Computed values

Ba2TiMoO6 (Fm-3m)
functional: DFT (r2SCAN)
density: 6.572 g/cm³
mean distance to the nearest neighbour: 2.174 Å
lattice constant a: 8.041 Å
mean distance from the Ti site to its 6 nearest neighbours: 2.015 Å

gallium oxide (GaO) (Imm2)
functional: DFT (LDA)
hole mass (harmonic mean over directions): 0.658 m_e

intermetallic Ti6MoWFe4 (I4/mmm)
functional: mBEEF
calculated band gap: 0.0 eV

PtPd2Au (P4/mmm), +2% biaxial strain in the (001) plane
functional: HSE12s+SOC
remark: doubtful
energy relative to the unstrained cell: 4.431 meV/atom

SiSn (I-4m2)
functional: GFN1-xTB (tight binding)
volume: 19 Å³ per atom

Ca3GeO5 (P-43m), (001) biaxial strain, ε = -1%
functional: hybrid DFT (HSE06)
volume: 14 Å³ per atom

Y2Co5Sb2 (P4/mmm)
functional: PBEsol+SOC
net moment: 0.5 μB per atom

intermetallic TiMnCo4 (F-43m), (001) biaxial strain, ε = +1.5%
functional: DFT (PBEsol)
density of states within about 0.2 eV of the Fermi level: 1.117 states/eV per atom
spin polarisation near the Fermi level: -47.45 %
largest spin moment on one atom: 3.353 μB
magnetocrystalline anisotropy (positive for an easy axis): 0.027 meV/atom
magnetocrystalline anisotropy per volume (positive for an easy axis): 0.369 MJ/m³
orbital moment of the most magnetic element: 0.025 μB

intermetallic In2PdAu3Sn3 (P3m1)
functional: WC
density of states within about 0.2 eV of the Fermi level: 0.355 states/eV per atom

tungsten titanium vanadium oxide (WTi2VO8) (P2/m)
functional: TM
density of states within about 0.4 eV of the Fermi level: 0.379 states/eV per atom
spin polarisation near the Fermi level: 26.57 %
largest spin moment on one atom: 1.633 μB

α-KrF2 (I4/mmm), under 1 GPa pressure
functional: DD-r2SCANH
calculated band gap: 8.0 eV

strontium lanthanum zinc silicide (SrLaZn2Si2) (P-3m1), (0001) biaxial strain, ε = +2.25%
functional: DFT (PBEsol)
volume: 23 Å³ per atom

intermetallic Fe2Pt3Pd2 (C2/m)
functional: DFT (r2SCAN)
density of states within about 0.2 eV of the Fermi level: 0.840 states/eV per atom
spin polarisation near the Fermi level: -46.40 %
largest spin moment on one atom: 3.370 μB

intermetallic Mg2Ru2Ga3 (C2/m)
functional: PBEsol+DMFT
largest lasting moment of a d shell in the paramagnet: 0.138 μB
largest instantaneous moment of a d shell: 1.389 μB
mass enhancement of the quasiparticles: 1.164

hafnium oxide (Hf4O) (Pm-3m)
functional: r2SCAN+rVV10
density of states within about 0.2 eV of the Fermi level: 0.639 states/eV per atom

manganese germanide (MnGe) (P2_13), under uniaxial strain of -3% in the [001] direction
functional: PBEsol+DMFT
calculated band gap: 0.0 eV
expt.: unstrained MnGe (P213): band gap 0 eV (a metal, no gap)